DFT results

1. rhombohedral Zr2ZnN (11-20) (R-3m, rhombohedral), 9.8 Å thick film: DFT (PBEsol) surface energy σ 1.97 J m⁻²
2. chalcopyrite zinc tin antimonide, Si(Zn), sublattice concentration 1/8: r2SCAN0 (remark: doubtful) total spin magnetic moment of the cell 0.000 Bohr magnetons
3. hexagonal lanthanum lutetium oxide (LaLuO3) (P63/mmc, hexagonal), (11-20) slab, 5.7 Å thick film: DFT (r2SCAN) calculated lowest direct bandgap 2.922 eV; vs expt.: LaLuO3 (Pnma): optical gap 5.6 eV (at an unstated temperature, on a single crystal)
4. Y5Ir3 (Cc), Lu substituting for Y (5-fold site), 1 in 20: DFT (r2SCAN) substitution energy E_sub -0.11 eV
5. Hg2Zn2S3Se (Pm), neutral Zn vacancy (next to 3 S and 1 Se), 32-atom cell: hybrid DFT (HSE06) calculated largest gap near EF 1.296 eV, calculated energy of the lowest unoccupied state relative to the highest occupied state 0.000 eV
6. CoAu2Zn5 (I4/mmm), (100) surface, 9.8 Å film: r2SCAN+rVV10 density of states within about 0.2 eV of the Fermi energy 0.350 states/eV per atom
7. tetragonal Sc5Pt4Ga (P4/mmm, tetragonal): DFT (r2SCAN) a-axis lattice constant 3.305 angstrom, c 16.43 angstrom
8. IrGe4 (P3121), Lu substituting for Ir, 1 in 6: DFT (PBEsol) substitution energy E_sub 1.86 eV
9. tetragonal bismuth oxytelluride (Bi2O2Te) (I4/mmm, tetragonal), In(Bi), sublattice concentration 1/10: r2SCAN+rVV10 (remark: doubtful: it includes the strain energy of another functional's geometry) substitution energy E_sub -0.27 eV
10. alpha-Li2IrO3 (C2/m), Rh substituting for Ir, 1 in 6: rev-vdW-DF2 (remark: doubtful: it includes the strain energy of another functional's geometry) substitution energy E_sub -0.15 eV
11. LaY3Lu4O12 (Pm): HSEsol (remark: doubtful: it includes the strain energy of another functional's geometry) enthalpy of mixing ΔH_mix from the Pnma end members LaLuO3 and YLuO3 5.872 meV per atom
12. tetragonal Ba2Ca2PBiO (I4mm, tetragonal), neutral Vac(Ba) (14-fold site), 35-atom host supercell, chemical potentials taken from the elemental phases: r2SCAN+D3(BJ)-ATM (remark: doubtful: it includes the strain energy of another functional's geometry) E_f 4.28 eV
13. monoclinic ordered Mg0.25Zn0.75S0.75Te0.25 (Pm, monoclinic), Li(Zn) (site 3 of 3), 16.7% Li-doped: hybrid DFT (HSE06) (remark: doubtful) calculated largest gap near EF 1.531 eV, total spin magnetic moment of the cell 0.000 Bohr magnetons, largest atomic spin magnetic moment 0.000 Bohr magnetons
14. orthorhombic ordered In0.25Ga0.25Al0.5P (P2221, orthorhombic), Sn(Ga), sublattice concentration 1/4: WC calculated largest gap near EF 1.252 eV, calculated energy of the lowest unoccupied state relative to the highest occupied state 0.000 eV
15. wurtzite BeO (P63mc), Si substituting for O, 1 in 24: hybrid DFT (HSE06) a-axis lattice constant 2.723 angstrom, c 4.473 angstrom, average distance from the dopant site to its 4 nearest neighbors 2.050 angstrom, atomic volume change ΔΩ/Ω0 5.278 %
16. tetragonal ordered Sn0.5Ge3.5C (I-4m2, tetragonal): hybrid DFT (HSE06) (remark: doubtful) density of states within about 0.2 eV of the Fermi energy 0.160 states/eV per atom